First-principles data

1. Ta2AlC MAX phase, ε_biax = +2.4% in the (10-10) plane: HSE06 hybrid DFT (remark: without LO-TO splitting) highest Γ-point phonon frequency 700 cm^-1
2. monoclinic ordered Sn0.5Si0.5HfO4 (C2/m, monoclinic): DFT (PBEsol) (remark: doubtful: two programs disagree under PBEsol; without LO-TO splitting) highest Γ-point phonon frequency 806 cm^-1
3. ceria (CeO2): r2SCAN meta-GGA (remark: without LO-TO splitting) highest Γ-point phonon frequency 435 cm^-1 [measured: highest zone-centre phonon = 465 cm⁻¹ (fluorite)]
4. trigonal Nb2CuCS2 (P3m1, trigonal): SevenNet-0 (machine-learned potential) (remark: without LO-TO splitting) highest Γ-point phonon frequency 439 cm^-1
5. γ-GaSe, +0.8% [11-20] uniaxial strain: HSE06+D3 (remark: without LO-TO splitting) highest Γ-point phonon frequency 311 cm^-1 [measured: unstrained GaSe (γ, R3m): highest zone-centre phonon = 307.4 cm⁻¹ (single crystal, 298 K, A1 mode, Raman scattering)]
6. In4Al2NSbAs4 (Pm): r2SCAN meta-GGA (remark: without LO-TO splitting) highest Γ-point phonon frequency 493 cm^-1
7. hexagonal tantalum niobium carbide TaNb2C3 (P-6m2, hexagonal): DFT (PBEsol) (remark: without LO-TO splitting) highest Γ-point phonon frequency 694 cm^-1
8. orthorhombic ordered Hf0.25Zr0.25Ti0.5N (Pmm2, orthorhombic): PET-MAD-S 1.6 (machine-learned potential) (remark: without LO-TO splitting) highest Γ-point phonon frequency 682 cm^-1
9. hexagonal magnesium lanthanum mercury phosphide Mg2LaHgP3 (P6_3/mmc, hexagonal), +2.4% [11-20] uniaxial strain: optPBE-vdW (remark: doubtful: differences from other cells or methods may come from unequal k-meshes, smearings or other settings; without LO-TO splitting) highest Γ-point phonon frequency 382 cm^-1
10. Na2Pb2S3 (C2/m): r2SCAN meta-GGA (remark: without LO-TO splitting) highest Γ-point phonon frequency 260 cm^-1
11. rhombohedral ordered HgS0.8Te0.2 (R3m, rhombohedral): DFT (PBEsol) (remark: without LO-TO splitting) highest Γ-point phonon frequency 277 cm^-1
12. Sr2Au3Ge (R-3m): r2SCAN meta-GGA (remark: without LO-TO splitting) highest Γ-point phonon frequency 148 cm^-1